Simulation summary

When defect chalcopyrite mercury gallium telluride (space group I-4, #82) is calculated with WC, the average electron effective mass is 0.08 m_e.
We ran PET-OMAD-S (machine-learned potential) on ZnHgSSe (space group P3m1, #156) and found that its elastic constant C44 is 19.12 GPa, its ν_H is 0.342, its longitudinal wave speed c_L in a polycrystal is 3.601 km/s, its S-wave velocity of the polycrystalline material is 1.766 km/s and its Θ_D (elastic) is 205.7 K.
We ran PET-OMAD-S (machine-learned potential) on wurtzite aluminium nitride (under 20 GPa pressure) and found that its elastic constant C44 is 102.5 GPa, its ν_H is 0.319, its longitudinal wave speed c_L in a polycrystal is 10.91 km/s, its S-wave velocity of the polycrystalline material is 5.630 km/s and its Θ_D (elastic) is 882.9 K. When AlN (P63mc) at ambient pressure is measured, the C44 is 125 GPa, the Poisson's ratio is 0.25 (ceramic, 298 K) and the transverse speed of sound is 6.28 km/s (ceramic). When AlN (wurtzite, P63mc) at ambient pressure is measured, the longitudinal speed of sound is 10127 m/s and the Debye temperature is 1150 K.
We ran PBE0@PBE on BAl2N3 (space group P-3m1, #164) and found that its calculated smallest direct gap is 6.040 eV.
When NiAs-type palladium monotelluride (under 3 GPa pressure) is calculated with r2SCAN (remark: doubtful), the e-ph coupling constant is 0.705. In experiments on PdTe (P63/mmc) at ambient pressure, the electron–phonon coupling constant is 0.7 (polycrystal, by McMillan's formula, McMillan formula from Tc and a Debye temperature of 200 K).
We ran mBJ on Mg2CaSb2 (space group P-3m1, #164) and found that its directionally averaged hole effective mass (harmonic mean) is 0.269 m_e.
We ran LDA+SOC on AgCu3Br4 (space group Pm-3m, #221) and found that its density of states N(E) averaged over approximately E_F ± 0.4 eV is 0.327 states/eV per atom.
We ran r2SCAN on hcp Sc (space group P63/mmc) and found that its mean atomic volume is 25.0 Å3/atom. In experiments on it, the volume is 24.97 Å³/atom (diffraction).
When YKTe2 (space group R-3m, #166) is calculated with LDA (VWN), the calculated band gap is 1.09 eV.
When zinc-blende indium(III) arsenide (space group F-43m, #216) is calculated with HSE06, the calculated smallest direct gap is 0.220 eV. Measurements on it find a band gap of 0.36 eV (300 K).
When Os (osmium) (space group P63/mmc, #194) ((0001)-plane biaxial strain: +1.6%) is calculated with r2SCAN, the mean atomic volume is 14.3 Å3/atom. As measured, unstrained Os (P63/mmc) has a volume of 13.99 Å³/atom (diffraction).
When rock-salt strontium sulphide (space group Fm-3m, #225) (uniaxial ε_[111] = +2.4%, ε_⊥ = 0) is calculated with PBEsol, the directionally averaged hole effective mass (harmonic mean) is 0.521 m_e, the strain energy is 3.929 meV atom⁻¹ and the uniaxial stress σ (positive in tension) is 2.075 GPa.